Simulation summary

Q: What does LDA give for SnSiAs2 in P3m1, no. 156?
A: The DOS within ~0.2 eV of EF is 0.410 states/eV per atom and the Fermi velocity averaged over the Fermi surface is 5.655 10⁵ m/s.

Task: estimate the PBE result for IrCo2Ni in P4/mmm, no. 123 (at 4 GPa).
Answer: DOS within ~0.2 eV of EF 1.517 states/eV per atom, Fermi velocity averaged over the Fermi surface 2.587 10⁵ m/s, spin polarization near the Fermi level -33.80 % and largest local magnetic moment (spin contribution) 1.501 μB

Q: What does PBEsol give for Pb2CuIn in P4/mmm, no. 123?
A: The DOS within ~0.2 eV of EF is 0.415 states/eV per atom, the Fermi velocity averaged over the Fermi surface is 9.743 10⁵ m/s, the modulus of rigidity (Hill average) is 9.47 GPa, the aggregate Young's modulus Y (VRH) is 26.90 GPa, the elastic constant C11 is 65.01 GPa and the elastic constant C12 is 55.12 GPa.

Q: What does PBE give for ZrSi in Cmmm?
A: The DOS within ~0.2 eV of EF is 0.442 states/eV per atom and the Fermi velocity averaged over the Fermi surface is 5.224 10⁵ m/s.

Task: estimate the vdW-DF-C09 result for V2SSe3 in P3m1, no. 156 (on the lattice of Nb2SSe3).
Answer: DOS within ~0.2 eV of EF 0.489 states/eV per atom, spin polarization near the Fermi level -57.21 % and largest local magnetic moment (spin contribution) 0.933 μB

Q: What does r²SCAN give for Ag (at 9 GPa)?
A: The DOS within ~0.2 eV of EF is 0.245 states/eV per atom and the Fermi velocity averaged over the Fermi surface is 15.09 10⁵ m/s.

Task: estimate the PBEsol result for L21 LuCu2In (at 15 GPa).
Answer: DOS within ~0.2 eV of EF 0.296 states/eV per atom and Fermi velocity averaged over the Fermi surface 7.087 10⁵ m/s

Q: What does PBE give for PdAgNiIn in P3m1, no. 156?
A: The DOS within ~0.2 eV of EF is 0.617 states/eV per atom and the Fermi velocity averaged over the Fermi surface is 4.655 10⁵ m/s.

Q: What does LAK give for BiO2 in P42/mnm, no. 136 (at 8 GPa)?
A: The DOS within ~0.2 eV of EF is 0.338 states/eV per atom.

Task: estimate the PBE result for Fe2CoPtB2 in Cm, no. 8.
Answer: DOS within ~0.2 eV of EF 0.831 states/eV per atom, spin polarization near the Fermi level -45.57 % and largest local magnetic moment (spin contribution) 2.220 μB

Q: What does PBE+D3 give for MgCu2N2 in P-3m1?
A: The DOS within ~0.2 eV of EF is 0.675 states/eV per atom.

Task: estimate the AM05 result for NbCrAlC in P-6m2, no. 187.
Answer: DOS within ~0.2 eV of EF 0.669 states/eV per atom

Task: estimate the WC result for FeNiB in Ima2, no. 46 (+1.2% biaxial strain in the (001) plane).
Answer: DOS within ~0.2 eV of EF 0.772 states/eV per atom, spin polarization near the Fermi level -32.99 % and largest local magnetic moment (spin contribution) 1.818 μB

Task: estimate the PBE result for YMo4N5 in P4/mmm, no. 123.
Answer: DOS within ~0.2 eV of EF 0.724 states/eV per atom

Task: estimate the r²SCAN result for ZrNbTi2Si4 in Pmmm, no. 47.
Answer: DOS within ~0.2 eV of EF 0.500 states/eV per atom

Task: estimate the PBEsol result for In4NP2Sb in P-4m2, no. 115 (remark: doubtful).
Answer: DOS within ~0.2 eV of EF 0.087 states/eV per atom

Task: estimate the PBE result for Ni3Cu3Sn2 in Pm, no. 6 (-1.5% biaxial strain in the (001) plane).
Answer: DOS within ~0.2 eV of EF 0.494 states/eV per atom, strain energy per atom 3.890 meV atom⁻¹ and average of the two in-plane principal stresses (tension taken as positive) -2.885 GPa

Q: What does PBEsol give for C15 YAl2?
A: The DOS within ~0.2 eV of EF is 0.599 states/eV per atom.

Q: What does PBE+D3(BJ) give for Re2SSe2Te in P3m1?
A: The DOS within ~0.2 eV of EF is 0.751 states/eV per atom.

In experiments on FePt (P4/mmm), the ordered moment is 2.8 μB (for Fe, by neutron diffraction, on a bulk sample).
Task: estimate the PBE result for L10 FePt in P4/mmm, no. 123.
Answer: DOS within ~0.2 eV of EF 0.672 states/eV per atom, Fermi velocity averaged over the Fermi surface 5.023 10⁵ m/s, spin polarization near the Fermi level -41.09 % and largest local magnetic moment (spin contribution) 2.944 μB

Task: estimate the r²SCAN result for H-phase Ti2AlN.
Answer: DOS within ~0.2 eV of EF 0.444 states/eV per atom

Task: estimate the PBE result for a two-dimensional (2D) nanosheet of TaSSe (+1% biaxial strain in its plane).
Answer: DOS within ~0.2 eV of EF 0.820 states/eV per atom, strain energy per atom 2.833 meV atom⁻¹ and mean normal membrane stress (tension positive) 1.373 N/m

Task: estimate the revPBE+D3(BJ) result for AgLi5AlSn in R3m, no. 160 (-1.6% uniaxial strain along [0001]).
Answer: DOS within ~0.2 eV of EF 0.311 states/eV per atom

Task: estimate the PBE result for CsCl-type RhAl (at 2.5 GPa).
Answer: DOS within ~0.2 eV of EF 0.277 states/eV per atom and Fermi velocity averaged over the Fermi surface 5.562 10⁵ m/s